compound  symmetry  case  functional  remark  result  expt.
PtPdSi$_{2}$  Pmn2$_{1}$  uniaxial [010] strain of -1.5%  r2SCAN meta-GGA  -  density of states within about 0.2 eV of the Fermi level 0.220 states/eV per atom; energy relative to the unstrained cell 2.529 meV/atom; uniaxial stress, positive in tension -3.475 GPa  -
WPtS$_{3}$Te  P3m1  -  PBE+D3(BJ)  -  formation energy -0.2 eV per atom  -
Co$_{3}$Pd  P4/mmm  -  DFT (PBE)  -  theoretical band gap 0.0 eV  -
Sc2O3  R-3c  at 6 GPa  MACE-MPA-0 (machine-learned potential)  -  volume 12 Å³ per atom  Sc2O3 (Ia-3) at ambient pressure: volume 11.89 Å³/atom (296 K, diffraction)
NaAgCl$_{2}$  P4/mmm  -  HSE06@PBE  -  theoretical smallest direct gap 4.803 eV  -
wurtzite AlN  P63mc  -  PW91  -  elastic Debye temperature 924.6 K  Debye temperature 1150 K (wurtzite)
AsGa$_{4}$AlN$_{6}$  P3m1  -  DFT (PBE)  -  density 5.250 g/cm³; mean distance to the nearest neighbour 1.963 Å; lattice constant a 3.221 Å; lattice constant c 16.37 Å; mean distance from the As site to its 4 nearest neighbours 2.198 Å  -
tetragonal lead titanate  -  +3% strain along the [100] axis, no transverse cell relaxation  DFT (PBE)  -  mean distance to the nearest neighbour 1.994 Å; shortest distance from O to its first shell of neighbours 1.731 Å; longest distance from O to its first shell of neighbours 2.040 Å  -
anatase titanium dioxide  -  (110) in-plane biaxial strain of -3%  LDA (VWN)  -  theoretical band gap 1.9 eV  unstrained TiO2 (anatase, I41/amd): band gap 3.2 eV
CoCu2  I4/mmm  +1% biaxial strain in the (110) plane  r2SCAN meta-GGA  -  net magnetic moment 0.6 μB per atom  -
CdZn$_{2}$O$_{3}$  Cm  -  PBEsol+D3(BJ)  -  theoretical smallest direct gap 0.176 eV  -
TaPtS$_{4}$  C2/m  pressurized to 4 GPa  DFT-LDA  -  volume 17 Å³ per atom  -
LaBiAl$_{2}$O$_{6}$  P4/nbm  -  PBE+D3  doubtful: it includes the strain energy of another functional's geometry  formation energy -2.7 eV per atom  -
LuAl3O6  R-3  -  SevenNet-l3i5+D3(BJ) (machine-learned potential)  -  volume 10 Å³ per atom  -
Co6Pd  C2/m  -2% biaxial strain in the (100) plane  WC  -  theoretical band gap 0.0 eV  -
4H-Au  P63/mmc  -0.75% uniaxial strain along [0001]  DFT (PBEsol)  -  mean transverse strain 0.332 %  -
SnIn$_{2}$Te$_{4}$  -  two-dimensional structure  revPBE  -  density of states within about 0.2 eV of the Fermi level 0.248 states/eV per atom  -
Au2In  Amm2  -  vdW-DF  -  volume 22 Å³ per atom  -
Na$_{2}$VNbO$_{6}$  Fm$\bar{3}$m  -  HSE06 hybrid DFT  -  theoretical smallest direct gap 1.738 eV  -
Cd2SnGeO6  R3  at 4 GPa  PET-OMAD-S (machine-learned potential)  -  volume 11 Å³ per atom  -
AuAg$_{3}$In$_{2}$  P$\bar{6}$m2  (0001) in-plane biaxial strain of +2.4%  DFT (PBEsol)  -  theoretical band gap 0.0 eV  -
SbAsSeTe$_{2}$  -  two-dimensional structure, same cell size and shape as SbScSeTe$_{2}$  DFT (PBE)  -  electron affinity 4.4 eV  -
Sr$_{2}$BiNbO$_{6}$  Pmm2  pressurized to 12 GPa  DFT (PBEsol)  -  longest distance from Sr to its first shell of neighbours 2.509 Å; change in volume -14.35 %  -
LiBSiO4  I-4  -  SevenNet-l3i5+D3(BJ) (machine-learned potential)  -  volume 9 Å³ per atom  volume 9.29 Å³/atom (diffraction)